crystal, space group, case, method, result, expt.
CaZnSi2O6 clinopyroxene, -, -, DD-r²SCANH with spin-orbit coupling, calculated E_gap 8.10 eV, -
Sc2NiAl4Si2, I4/mmm, -, r2SCAN meta-GGA, net magnetic moment μ 0.00 μB/atom, -
CsAs3F10, Cm, compare: mixture, LDA against the same mixture, formation energy with respect to competing phases (LDA) 48 meV atom⁻¹, -
LiAlV4O6, C2/m, transition: Néel, r²SCAN+U fit to orders, paramagnetic Curie temperature θ_p by total-energy mapping of magnetic orders -1878 K; magnon bandwidth from energy mapping 240 meV; spin-wave velocity v_sw from exchange constants fitted to different magnetic orders 71.6 km s⁻¹, -
MnNi3H4, Pm-3m, -, r2SCAN meta-GGA, net magnetic moment μ 0.00 μB/atom, -
VS, Pmmn, -, r²SCAN+rVV10, "calculated smallest direct band-gap energy E_g,dir 0.91 eV", -
PBr4Cl3, P21/m, -, r²SCAN+D4, density 2.96 g/cm³; energy relative to competing phases -6 meV atom⁻¹, -
Bi4Te3, P-3m1, -, r²SCAN+rVV10, cell volume per atom 36.4 Å³/atom, Bi4Te3 (R-3m): volume 34.22 Å³/atom (diffraction)
Li5Nd4LuSe2S8, P-1, -, r2SCAN meta-GGA, density 4.48 g/cm³; energy relative to competing phases 23 meV atom⁻¹, -
Mn3NiPd2As3, Amm2, -, r2SCAN meta-GGA, net magnetic moment μ 0.00 μB/atom, -
MgTiN2, P3m1, -, DFT (PBE), net magnetic moment μ 0.00 μB/atom, -
K2AgAuF8, Fmmm, -, HSE06 hybrid DFT, calculated E_gap 3.37 eV, -
CrRuO4, P2_1/m, -, r²SCAN+U, cell volume per atom 11.0 Å³/atom, -
Cs4KAu5, P3m1, -, DFT (PBE), formation enthalpy -0.26 eV/atom, -
VBO4, I-4, -, HSE06 hybrid DFT, "calculated smallest direct band-gap energy E_g,dir 4.50 eV", -
perovskite PrCoO3, Pnma, -, DFT (PBE), cell volume per atom 11.2 Å³/atom, volume 10.89 Å³/atom (diffraction)